Simulation summary

We ran DFT-PBEsol on tetragonal NiPtAg₂Ru₄ [P4/mmm, no. 123] (same cell size and shape as NiPtAg₂Cu₄) and found that its avg. NN distance rNN is 2.549 Å and its mean first-shell distance at the Ru site is 2.704 Å.

When monoclinic ordered Sn₀.₀₆₂₅Ge₀.₁₈₇₅Si₀.₇₅ [Cm, no. 8] (+2.4% biaxial strain in (100), no Poisson relaxation) is calculated with DFT-PBEsol, the avg. NN distance rNN is 2.404 Å, the minimum first-shell distance around Ge is 2.407 Å and the maximum first-shell bond length around germanium is 2.480 Å.

When rhombohedral Hf₆AlC₇ [R-3m, no. 166] is calculated with DFT-PBEsol, the atomic volume is 12.0 A^3/atom.

We ran DFT-PBE on rhombohedral Ti₈C₅ [R-3m, no. 166] ((0001)-plane biaxial strain: +0.5%) and found that its density of states within about 0.4 eV of the Fermi energy is 0.493 states/eV per atom.

We ran vdW-DF2 on Mo2SeTe3 [P3m1] and found that its calculated electronic band gap is 0.45 eV.

We ran DFT-r2SCAN on tetragonal aluminum [I4₁/amd, no. 141] and found that its ρ_calc is 2.393 g/cm3, its avg. NN distance rNN is 2.700 Å, its a is 5.267 Å, its unit-cell parameter c is 2.700 Å and its mean Al-site bond distance (CN = 6) is 2.712 Å. In experiments on Al (Fm-3m), the density is 2.7 g/cm³ (cast).

When monoclinic ordered NiSi₀.₂₅Ge₀.₇₅ [Pm, no. 6] (uniaxial [010] strain of +1%) is calculated with DFT-PBE (remark: doubtful), the strain energy is 0.207 meV atom⁻¹.

We ran DFT-PBE on rhombohedral In₂CoNiBi₂ [R3m, no. 160] (uniaxial [0001] strain of +2.25%) and found that its density of states within about 0.2 eV of the Fermi energy is 0.696 states/eV per atom.

We ran DFT-PBE on corundum-type gallium oxide ((0001)-plane biaxial strain: -0.5%) and found that its atomic volume is 10.0 A^3/atom. In experiments on unstrained Ga2O3 (C2/m), the volume is 10.44 Å³/atom (273 K, diffraction).

We ran DFT-PBEsol on monoclinic Mg₂GeSiN₄ [Pc, no. 7] and found that its a is 5.087 Å, its unit cell dimension b is 5.388 Å, its unit-cell parameter c is 8.278 Å, its ρ_calc is 3.802 g/cm3, its avg. NN distance rNN is 1.843 Å and its interaxial angle β in the conventional cell is 127.8 degrees.

We ran PBE+D3(BJ) on a two-dimensional (2D) nanosheet of SnGeSeTe (uniaxially strained in-plane by +1.6%, normal to a shortest lattice vector) and found that its strain energy is 0.544 meV atom⁻¹ and its σ2D (uniaxial, tensile positive) is 0.212 N/m.

When rhombohedral ordered Bi₂S₁.₅Te₁.₅ [R3m, no. 160] (uniaxial [1-100] strain of -1%) is calculated with PBE+D3(BJ), the atomic volume is 29.1 A^3/atom.

When rhombohedral ordered Ge₀.₁Si₀.₉ [R3m, no. 160] is calculated with DFT-PBE, the CBM effective mass is 0.27 m0.

When Ti2C [Fd-3m] is calculated with DFT-r2SCAN, the density of states within about 0.4 eV of the Fermi energy is 0.473 states/eV per atom.

When hexagonal InSn [P6₃/mmc, no. 194] ((11-20)-plane biaxial strain: +0.5%) is calculated with PBE+D3(BJ), the atomic volume is 29.2 A^3/atom.

When GeF2 [Pnma] (-1.5% uniaxial strain along [010]) is calculated with rev-vdW-DF2, the CBM effective mass is 0.98 m0.